Within r2SCAN meta-GGA, MgZnO2 (space group Pmmn) (-0.75% biaxial strain in the (100) plane) is found to have a lattice parameter along the a axis of 3.018 Å, a b-axis length of 4.200 Å, a cell parameter along the c axis of 5.944 Å, a ρ of 5.364 g/cm3, a nearest-neighbor distance averaged over all atoms of 2.094 Å and a minimum distance from O to its nearest neighbors of 2.092 Å.

Within HSE06 hybrid DFT, Y6WO12 (space group R-3) (+1.2% uniaxial strain along [0001]) is found to have a lattice parameter along the a axis of 9.713 Å, a cell parameter along the c axis of 9.421 Å, a ρ of 5.885 g/cm3, a nearest-neighbor distance averaged over all atoms of 2.087 Å, a minimum distance from W to its nearest neighbors of 1.929 Å and a maximum first-shell bond length around tungsten of 1.929 Å. As measured, unstrained Y6WO12 (Fm-3m) has a density of 6000 kg/m³. As measured, unstrained Y6WO12 (R-3) has a = 9.755, c = 9.313 Å (powder X-ray diffraction).

NbW2Mo9 (space group Immm) (-0.75% biaxial strain in the (010) plane) was studied in r2SCAN meta-GGA, where its lattice parameter along the a axis equals 4.444 Å, its b-axis length equals 9.007 Å, its cell parameter along the c axis equals 9.426 Å, its ρ equals 11.65 g/cm3, its nearest-neighbor distance averaged over all atoms equals 2.717 Å and its minimum distance from W to its nearest neighbors equals 2.711 Å.

wurtzite ZnS (space group P63mc) (-1.6% uniaxial strain along [11-20]) was studied in r2SCAN meta-GGA, where its lattice parameter along the a axis equals 3.807 Å, its cell parameter along the c axis equals 6.260 Å, its ρ equals 4.165 g/cm3, its nearest-neighbor distance averaged over all atoms equals 2.326 Å, its minimum distance from Zn to its nearest neighbors equals 2.326 Å and its maximum first-shell bond length around zinc equals 2.332 Å. Measurements on unstrained ZnS (wurtzite 2H, P63mc) find a density of 4.09 g/cm³ (X-ray density). Measurements on unstrained ZnS (wurtzite, P63mc) find a = 3.82, c = 6.238 Å.